Crystal	Symmetry	System	Theory	Remark	Result	expt.
Ba₃Hf₂O₇	I4/mmm	(100) plane strained biaxially by -1.5%	DFT-HSE06	-	calculated electronic band gap 5.12 eV	-
O₈Se₃Te	Ama2	-	HSE06+D3(BJ)	doubtful	directionally averaged hole effective mass (harmonic mean) 1.279 m0	-
Ru4ZrGe3	Im-3m	-	r2SCAN+D3(BJ)	-	electronic density of states near the Fermi level (within about 0.4 eV) 0.290 states/eV per atom; RuGe–RuZr mixing energy (Pm-3m endmembers as reference) -46.34 meV/atom	-
SiSe2	I-42d	at 3 GPa	DFT-HSE06	-	V/N 23.8 Å³ per atom	SiSe2 (Ibam) at ambient pressure: volume 28.25 Å³/atom (diffraction)
AuLaO	P4/nmm	-	WC	doubtful: the gap is so narrow that the bands may be inverted	directionally averaged hole effective mass (harmonic mean) 0.482 m0	-
F₆In₂Zr	P-3m1	(0001) plane strained biaxially by -2.4%	optB88-vdW	without LO-TO splitting	highest-frequency Γ mode without LO–TO splitting 560 cm-1	-
Mg₅Ni	P4/mmm	-	OFR2	-	V/N 18.9 Å³ per atom	-
Al₂Co₃Ge₂	Immm	(100) plane strained biaxially by -1%	DFT-PBEsol	-	lowest Γ-point phonon frequency excluding acoustic modes (imaginary reported as negative) 118.1 cm-1	-